Calculated properties

hybrid DFT (HSE06) run on MgCd2S2Se (Cm), neutral S vacancy (site 4 of 4), 36-atom cell finished: calculated max. energy gap near EF = 2.323 eV, calculated HOMO-LUMO energy gap ΔEHL = 2.323 eV
AK13 run on breyite (CaSiO3), yttrium at the calcium position (site 1 of 3), substituted fraction x = 1/6 finished: calculated max. energy gap near EF = 6.444 eV, calculated HOMO-LUMO energy gap ΔEHL = 0.000 eV
hybrid DFT (HSE06) run on 2H-InAs, lutetium at the indium position, substituted fraction x = 1/18 finished: calculated max. energy gap near EF = 0.613 eV, calculated HOMO-LUMO energy gap ΔEHL = 0.613 eV; vs expt.: InAs (wurtzite, P63mc): band gap 0.44 eV (nanostructure, 300 K, polarized photocurrent spectroscopy)
hybrid DFT (HSE06) run on Na2PdSe2 (Cmc21), Cl substituting for Se (site 2 of 2), 5% Cl finished: calculated max. energy gap near EF = 1.407 eV, calculated HOMO-LUMO energy gap ΔEHL = 0.000 eV
DD-PBE0 run on tetragonal Sr3GeO5 (No. 140) finished: calculated max. energy gap near EF = 5.488 eV, calculated HOMO-LUMO energy gap ΔEHL = 5.488 eV
WC run on wadsleyite (Mg2SiO4) (Imma), Ga substituting for Si, 1 in 4 finished: calculated max. energy gap near EF = 4.149 eV, calculated HOMO-LUMO energy gap ΔEHL = 0.000 eV; vs expt.: undoped Mg2SiO4 (forsterite, Pnma): optical gap 7.5 eV (single crystal, onset of absorption, possibly excitonic, band gap may be higher, optical transmission)
r²SCAN+D3(BJ)-ATM run on rhombohedral Ba3Y4O9 (No. 146), platinum at the yttrium position (site 2 of 4), substituted fraction x = 1/8 finished: calculated max. energy gap near EF = 2.806 eV, calculated HOMO-LUMO energy gap ΔEHL = 0.347 eV; vs expt.: undoped Ba3Y4O9 (R3): band gap 5.59 eV (powder, diffuse reflectance)
hybrid DFT (HSE06) run on minium (Pb3O4), arsenic at the oxygen position (site 2 of 2), substituted fraction x = 1/16 finished: calculated max. energy gap near EF = 0.948 eV, calculated HOMO-LUMO energy gap ΔEHL = 0.948 eV, net spin magnetization integrated over the cell = 1 Bohr magnetons, maximum local spin moment = 0.341 Bohr magnetons; vs expt.: undoped Pb3O4 (red lead, P42/mbc): band gap 2.14 eV
N12-SX run on tetragonal Ba3Sn2O7 (No. 139) finished: calculated max. energy gap near EF = 3.684 eV, calculated HOMO-LUMO energy gap ΔEHL = 3.684 eV
r²SCAN+D3(BJ) run on orthorhombic Sr3GeO (No. 74), silicon at the germanium position, substituted fraction x = 1/8 finished: calculated max. energy gap near EF = 0.438 eV, calculated HOMO-LUMO energy gap ΔEHL = 0.438 eV
r²SCAN+D3(BJ) run on trigonal Sn3PtS6Se2 (No. 156), neutral sulfur-on-selenium antisite defect (next to 3 Pt), 36 atoms/cell finished: calculated max. energy gap near EF = 0.692 eV, calculated HOMO-LUMO energy gap ΔEHL = 0.692 eV
DFT (r2SCAN) run on monoclinic Ac2MnNiO6 (No. 12), lead at the manganese position, substituted fraction x = 1/4 finished: calculated max. energy gap near EF = 1.020 eV, calculated HOMO-LUMO energy gap ΔEHL = 1.020 eV
SOGGA11-X run on 2H-CuAlO2 (No. 194) finished: calculated max. energy gap near EF = 5.917 eV, calculated HOMO-LUMO energy gap ΔEHL = 5.917 eV
mBEEF run on InSiTe3 (P-31m), Bi substituting for In, 1 in 6 finished: calculated max. energy gap near EF = 0.737 eV, calculated HOMO-LUMO energy gap ΔEHL = 0.737 eV
hybrid DFT (HSE06) run on 15R-SiC, lithium at the silicon position (site 3 of 5), substituted fraction x = 1/35 finished: calculated max. energy gap near EF = 1.304 eV, calculated HOMO-LUMO energy gap ΔEHL = 1.010 eV, net spin magnetization integrated over the cell = 3 Bohr magnetons, maximum local spin moment = 0.381 Bohr magnetons; vs expt.: undoped SiC (15R, R3m): band gap 3.0 eV (indirect)
DFT (PBEsol) run on cation-ordered rock-salt Li3NbO4, phosphorus at the oxygen position (next to 3 Li and 3 Nb), substituted fraction x = 1/16 finished: calculated max. energy gap near EF = 1.752 eV, calculated HOMO-LUMO energy gap ΔEHL = 0.113 eV
DFT (r2SCAN) run on lakargiite (CaZrO3), arsenic at the oxygen position (4-fold site), substituted fraction x = 1/24 finished: calculated max. energy gap near EF = 1.897 eV, calculated HOMO-LUMO energy gap ΔEHL = 0.980 eV
DD-RSH-CAM run on cubic CsBaIrH6 (No. 216), tin at the iridium position, substituted fraction x = 1/8 finished: calculated max. energy gap near EF = 4.061 eV, calculated HOMO-LUMO energy gap ΔEHL = 1.421 eV, net spin magnetization integrated over the cell = 1 Bohr magnetons, maximum local spin moment = 0.022 Bohr magnetons
r²SCAN+rVV10 run on monoclinic LiBi4Nb3O14 (No. 15), neutral oxygen vacancy (site 3 of 7), 44 atoms/cell finished: calculated max. energy gap near EF = 1.801 eV, calculated HOMO-LUMO energy gap ΔEHL = 1.019 eV; vs expt.: undoped LiBi4Nb3O14 (C2/c): band gap 3.0 eV
LC-ωPBE run on hexagonal LaAuSb (No. 194), bismuth at the antimony position, substituted fraction x = 1/12 (remark: doubtful) finished: calculated max. energy gap near EF = 2.694 eV, calculated HOMO-LUMO energy gap ΔEHL = 2.694 eV
hybrid DFT (HSE06) run on Mg2ZnTe3 (Cc), I substituting for Te (site 2 of 3), 16.7% I finished: calculated max. energy gap near EF = 2.054 eV, calculated HOMO-LUMO energy gap ΔEHL = 0.000 eV
GW (G0W0 from r²SCAN) run on orthorhombic MgS (No. 59), gold at the magnesium position (site 2 of 2), substituted fraction x = 1/24 finished: calculated max. energy gap near EF = 2.107 eV, calculated HOMO-LUMO energy gap ΔEHL = 1.945 eV
hybrid DFT (HSE06) run on orthorhombic K4Ag2SbBi (No. 38), neutral potassium vacancy (site 2 of 2), 32 atoms/cell finished: calculated max. energy gap near EF = 1.323 eV, calculated HOMO-LUMO energy gap ΔEHL = 0.000 eV, maximum local spin moment = 0.155 Bohr magnetons
hybrid DFT (HSE06) run on trigonal Li2BaSrSb2 (No. 164), neutral strontium-on-barium antisite defect, 24 atoms/cell finished: calculated max. energy gap near EF = 1.267 eV, calculated HOMO-LUMO energy gap ΔEHL = 1.267 eV
rVV10 run on monoclinic CuTaO3 (No. 12), vanadium at the tantalum position (site 1 of 2), with 12.5% vanadium finished: calculated max. energy gap near EF = 0.944 eV, calculated HOMO-LUMO energy gap ΔEHL = 0.944 eV; vs expt.: undoped CuTaO3 (R-3c): band gap 2.23 eV (powder, diffuse reflectance)
hybrid DFT (HSE06) run on wurtzite GaN, sodium at the gallium position, substituted fraction x = 1/18 finished: calculated max. energy gap near EF = 1.930 eV, calculated HOMO-LUMO energy gap ΔEHL = 0.165 eV, net spin magnetization integrated over the cell = 2 Bohr magnetons, maximum local spin moment = 0.345 Bohr magnetons; vs expt.: undoped GaN (wurtzite, P63mc): band gap 3.4 eV (at Γ)
DD-RSH-CAM run on orthorhombic Y3O4Cl (No. 63) finished: calculated max. energy gap near EF = 7.265 eV, calculated HOMO-LUMO energy gap ΔEHL = 7.265 eV
GW (G0W0 from PBEsol) run on orthorhombic Ga4Al3As7 (No. 44) finished: calculated max. energy gap near EF = 1.732 eV, calculated HOMO-LUMO energy gap ΔEHL = 1.732 eV
DFT (r2SCAN) run on tetragonal CsCoC4O4 (No. 82), nitrogen at the oxygen position, substituted fraction x = 1/16 finished: calculated max. energy gap near EF = 2.471 eV, calculated HOMO-LUMO energy gap ΔEHL = 1.138 eV
DD-r²SCANH run on rhombohedral Sb2Se2Te (No. 160) finished: calculated max. energy gap near EF = 0.616 eV, calculated HOMO-LUMO energy gap ΔEHL = 0.616 eV
rVV10 run on monoclinic RbVOBr4 (No. 5), neutral bromine interstitial, 28 atoms/cell finished: calculated max. energy gap near EF = 0.606 eV, calculated HOMO-LUMO energy gap ΔEHL = 0.000 eV
hybrid DFT (HSE06) run on monoclinic SrAl4O7 (No. 15), manganese at the aluminum position (site 1 of 2), substituted fraction x = 1/8 finished: calculated max. energy gap near EF = 3.378 eV, calculated HOMO-LUMO energy gap ΔEHL = 3.378 eV, net spin magnetization integrated over the cell = 4 Bohr magnetons, maximum local spin moment = 3.383 Bohr magnetons; vs expt.: SrAl4O7 (C2/c): optical gap 5.11 eV (powder, doped with 15% Dy3+, combustion synthesis, UV absorption)